| crystal | symmetry | case | theory | result | lab value |
|---|---|---|---|---|---|
| AgGaHg2Te4 | I-42m, #121 | +2.4% biaxial strain in the (001) plane | DFT-HSE06 | computed smallest direct gap 0.451 eV; energy relative to the unstrained cell 4.437 meV/atom; mean in-plane stress, positive in tension 1.027 GPa | - |
| Cl4Cs2Zn | I4/mmm, #139 | - | DFT-HSE06 | computed smallest direct gap 5.024 eV; shear modulus (Hill average) 7.46 GPa; Young's modulus (Hill average) 19.32 GPa; elastic constant C11 27.03 GPa; elastic constant C12 7.77 GPa; elastic constant C13 10.68 GPa | - |
| ordered AlAs0.75Sb0.25 | Pmm2, #25 | at 6 GPa | DFT-r2SCAN | computed smallest direct gap 1.058 eV | - |
| ordered Cs1.5Rb0.5S | P-4m2, #115 | - | DFT (LDA) | computed smallest direct gap 1.680 eV | - |
| high-pressure clinoenstatite (MgSiO3) | C2/c | -1.5% biaxial strain in the (001) plane | SCAN0 | computed smallest direct gap 8.023 eV | unstrained MgSiO3 (enstatite, Pbca): band gap 8.8 eV (300 K, normal-incidence specular reflectance) |
| LaAl2LuO6 | P3m1 | - | DFT-r2SCAN | computed smallest direct gap 3.142 eV | - |
| MgPbSeTe | R3m, #160 | - | DFT-HSE06 | computed smallest direct gap 1.480 eV | - |
| ThNF | R-3m | +2.25% biaxial strain in the (0001) plane, other dimensions held | DD-RSH-CAM | computed smallest direct gap 4.261 eV | unstrained ThNF (R-3m): band gap 3.0 eV (approximate experimental value) |
| Li2TlGaSe4 | I-4 | - | DFT-r2SCAN | computed smallest direct gap 1.675 eV | - |
| 4H-SiC | P63mc | +3% biaxial strain in the (10-10) plane, other dimensions held | MN12-SX | computed smallest direct gap 4.305 eV | unstrained SiC (cubic, F-43m): smallest direct gap 6.0 eV (300 K) |
| γ-Ge3N4 | - | - | GW (G0W0@HSE06) | computed smallest direct gap 3.691 eV | - |
| Ga2B2P3Sb | R3m | on the lattice of Al2B2P3Sb | SCAN | computed smallest direct gap 0.836 eV | - |
| Ir4SSb4Se3 | R3, #146 | on the lattice of Ir4Bi4Se3S | M06 | computed smallest direct gap 2.935 eV | - |
| NaSnSb | R3m | - | HSE12s | computed smallest direct gap 0.584 eV | - |
| BrCl5CsGeTl | Imm2, #44 | - | DFT-HSE06 | computed smallest direct gap 3.142 eV | - |
| BC4CuN4 | P-43m, #215 | -4.5% uniaxial strain along [001], other dimensions held | EV93 | computed smallest direct gap 3.427 eV | - |
| Ag2KO4Rb | Amm2, #38 | at 10 GPa | r2SCAN0 | computed smallest direct gap 3.708 eV | - |
| Ba2F6Zn | P-3m1, #164 | - | mBEEF | computed smallest direct gap 6.886 eV | - |
| AsS3Zn | C2/m, #12 | - | r2SCAN+rVV10+SOC | computed smallest direct gap 1.958 eV | - |
| AlSe3TeTlZn | P1, #1 | -1.5% biaxial strain in the (001) plane, other dimensions held | GLLB-SC | computed smallest direct gap 1.151 eV | - |
| Al2InGa2As5 | Cm | +2.4% biaxial strain in the (010) plane, other dimensions held | DD-PBE0 | computed smallest direct gap 0.761 eV | - |
| Cs2I4S | I4/mmm, #139 | - | DFT-HSE06 | computed smallest direct gap 2.690 eV | - |
| 4H-ZnS | P63mc | - | DFT-HSE06 | computed smallest direct gap 3.435 eV | band gap 3.85 eV (4H) |
| Cd2S4Se3Zn5 | R3m, #160 | - | DFT-PBEsol | computed smallest direct gap 0.650 eV | - |